PdCo2PtIn2 (P3m1)
functional: PBEsol+SOC
remark: doubtful: the cells may differ in a second way, such as a distortion that only some of them made, so their differences needn't come from the stated change
density of states within about 0.2 eV of the Fermi level: 0.998 states/eV per atom
largest spin moment on one atom: 1.401 μB

NiLi6 (R-3m)
functional: SCAN+rVV10
density of states within about 0.2 eV of the Fermi level: 0.423 states/eV per atom

Sn2InN (R3m)
functional: HSE06
density of states within about 0.2 eV of the Fermi level: 0.313 states/eV per atom
mean Fermi velocity: 9.537 10⁵ m/s

FeCu (P4/mmm)
functional: HSE06
density of states within about 0.2 eV of the Fermi level: 0.288 states/eV per atom
spin polarisation near the Fermi level: -30.75 %
largest spin moment on one atom: 3.066 μB
observed: Fe0.5Cu0.5 (alloy, Fm-3m): ordered moment = 2.35 μB (for Fe, low-temperature saturation magnetization)

MnFe4Pt4Ni (P4mm)
functional: MS1
density of states within about 0.2 eV of the Fermi level: 0.585 states/eV per atom
spin polarisation near the Fermi level: -41.09 %
largest spin moment on one atom: 3.678 μB

Rh4NiAl5 (P4/mmm)
functional: r2SCAN
density of states within about 0.2 eV of the Fermi level: 0.344 states/eV per atom

Sc2FeAlC (P4/mmm), under an applied pressure of 3 GPa
functional: HSE06
density of states within about 0.2 eV of the Fermi level: 0.325 states/eV per atom

niobium(IV) sulfide (NbS2) (R-3m), under uniaxial strain of +1.5% in the [1-100] direction
functional: OFR2
density of states within about 0.2 eV of the Fermi level: 0.647 states/eV per atom
mean Fermi velocity: 4.152 10⁵ m/s

Fe7Pt (I4/mmm)
functional: PBEsol+SOC
density of states within about 0.2 eV of the Fermi level: 0.741 states/eV per atom
largest spin moment on one atom: 2.599 μB
largest orbital moment on one atom, in size: 0.095 μB

CoCuAl2 (I4/mmm)
functional: AM05
density of states within about 0.2 eV of the Fermi level: 0.481 states/eV per atom

V3Cu (Pm-3m)
functional: LAK
density of states within about 0.2 eV of the Fermi level: 1.527 states/eV per atom
mean Fermi velocity: 2.323 10⁵ m/s

hcp elemental magnesium (P6_3/mmc), +1% biaxial strain parallel to (0001)
functional: TPSS
remark: doubtful
density of states within about 0.2 eV of the Fermi level: 0.382 states/eV per atom

TaRuCo2 (P4/mmm), under uniaxial strain of +1.2% in the [100] direction
functional: BEEF-vdW
density of states within about 0.2 eV of the Fermi level: 1.075 states/eV per atom
mean Fermi velocity: 3.082 10⁵ m/s
energy relative to the unstrained cell: 1.137 meV/atom
uniaxial stress, positive in tension: 2.334 GPa

Y2Zn2Pb (P4/mbm)
functional: HSEsol
remark: doubtful
density of states within about 0.2 eV of the Fermi level: 0.305 states/eV per atom

HfPtGe (P-62m)
functional: PBEsol
density of states within about 0.2 eV of the Fermi level: 0.361 states/eV per atom
energy relative to the Pnma structure: 49.03 meV/atom

TaCrIr6 (P4/mmm)
functional: LDA
density of states within about 0.2 eV of the Fermi level: 0.695 states/eV per atom
spin polarisation near the Fermi level: 39.71 %
largest spin moment on one atom: 1.676 μB

Au3Cu7 (C2/m), under uniaxial strain of +1.2% in the [100] direction
functional: HISS
density of states within about 0.2 eV of the Fermi level: 0.208 states/eV per atom

Ta4Cu5 (I4/mmm)
functional: MS-PBEl
density of states within about 0.2 eV of the Fermi level: 0.639 states/eV per atom

Hf2Ir2Co2InAl (P-4m2)
functional: LDA
density of states within about 0.2 eV of the Fermi level: 0.626 states/eV per atom
spin polarisation near the Fermi level: -3.59 %
largest spin moment on one atom: 0.660 μB

SrRuSn3 (I4mm), constrained to the SrNiSn3 lattice
functional: optB88-vdW
density of states within about 0.2 eV of the Fermi level: 0.679 states/eV per atom

chromium aluminium carbide MAX phase
functional: HSE06
density of states within about 0.2 eV of the Fermi level: 0.307 states/eV per atom
shear modulus (Hill average): 164.3 GPa
Young's modulus (Hill average): 394.7 GPa
elastic constant C11: 437.9 GPa
elastic constant C12: 111.4 GPa
elastic constant C13: 121.2 GPa
observed: shear modulus = 116 GPa (sample of density 5.1 g/cm3), Young's modulus = 278 GPa (polycrystal, 298 K, hot-pressed at 1400 C for 1 h)

Pb2TiRuO6 (P4/mmm)
functional: r2SCAN+SOC
density of states within about 0.2 eV of the Fermi level: 0.139 states/eV per atom
largest spin moment on one atom: 1.396 μB
largest orbital moment on one atom, in size: 0.012 μB

Fe2Au6Ni (C2/m)
functional: WC
density of states within about 0.2 eV of the Fermi level: 0.760 states/eV per atom
spin polarisation near the Fermi level: -59.39 %
largest spin moment on one atom: 3.083 μB

Pt4NiCu5 (P4/mmm), -1% biaxial strain in the (001) plane
functional: LDA
remark: doubtful
density of states within about 0.2 eV of the Fermi level: 1.051 states/eV per atom
spin polarisation near the Fermi level: -18.29 %
largest spin moment on one atom: 0.294 μB

TiCoSi (P-62m)
functional: PBEsol
density of states within about 0.2 eV of the Fermi level: 0.723 states/eV per atom

BaMgAu (P-62m), under uniaxial strain of +3% in the [11-20] direction
functional: r2SCAN+D4
remark: doubtful: the cells may differ in a second way, such as a distortion that only some of them made, so their differences needn't come from the stated change
density of states within about 0.2 eV of the Fermi level: 0.701 states/eV per atom

Pu2Rh2In (P4/mbm), under uniaxial strain of +2.4% in the [100] direction
functional: HISS
density of states within about 0.2 eV of the Fermi level: 0.415 states/eV per atom
spin polarisation near the Fermi level: 18.71 %
largest spin moment on one atom: 4.729 μB

Rh2Ni3 (I4/mmm)
functional: WC
density of states within about 0.2 eV of the Fermi level: 1.877 states/eV per atom
spin polarisation near the Fermi level: -15.32 %
largest spin moment on one atom: 0.569 μB

Ni3Te4 (R-3m), under an applied pressure of 15 GPa
functional: HISS
density of states within about 0.2 eV of the Fermi level: 0.461 states/eV per atom

RuCu5 (Cmmm), under an applied pressure of 5 GPa
functional: WC
density of states within about 0.2 eV of the Fermi level: 0.803 states/eV per atom

layered perovskite Sr2VO4, +1.5% biaxial strain parallel to (001)
functional: PBEsol
density of states within about 0.2 eV of the Fermi level: 0.387 states/eV per atom
spin polarisation near the Fermi level: 84.65 %
largest spin moment on one atom: 0.745 μB
energy relative to the unstrained cell: 4.705 meV/atom
mean in-plane stress, positive in tension: 3.644 GPa

BaAg2PbSSe3 (Cm)
functional: r2SCAN
density of states within about 0.2 eV of the Fermi level: 0.543 states/eV per atom